DFT results

Ag1 Bi1 Sr1 (P63mc)
functional: DFT (r2SCAN)
mean atomic volume: 30 Å³/atom
experiment: Ag1 Bi1 Sr1 (P63/mmc): volume 29.10 Å³/atom (diffraction)

BaCaAu6Ga2 (P4mm), 1 + 1 superlattice
functional: MACE-MPA-0 (machine-learned potential)
mean atomic volume: 23 Å³/atom

Ni2 Si2 Ti1 (I4/mmm)
functional: MACE-MPA-0 (machine-learned potential)
mean atomic volume: 13 Å³/atom

Ag1 Au1 In6 La2 (P4mm), 1 + 1 superlattice
functional: DFT (r2SCAN)
mean atomic volume: 26 Å³/atom

Hf1 N2 Nb4 Zr1 (P4mm), 1 + 1 superlattice
functional: DFT (r2SCAN)
mean atomic volume: 15 Å³/atom

Ru1 Ta5 (Cmmm)
functional: DFT (PBEsol)
mean atomic volume: 17 Å³/atom

La1 Sc1 Si1 Zr1 (C2/m), 2 + 2 superlattice
functional: DFT (r2SCAN)
mean atomic volume: 25 Å³/atom

B2 PdAl
functional: EAM (force field)
mean atomic volume: 16 Å³/atom

Cd1 N4 Ni1 Sn2 (P2221), 2 + 2 superlattice
functional: SevenNet-l3i5 (machine-learned potential)
mean atomic volume: 15 Å³/atom

Hf2 Rh1 Ru1 (P4/mmm), 3 + 3 superlattice
functional: DFT (PBEsol)
mean atomic volume: 17 Å³/atom

Zr2Nb2AlGa (P4mm), 1 + 1 superlattice
functional: SG4
mean atomic volume: 19 Å³/atom

Co2 Pt1 Ti1 (P4/mmm)
functional: DFT (PBEsol)
mean atomic volume: 12 Å³/atom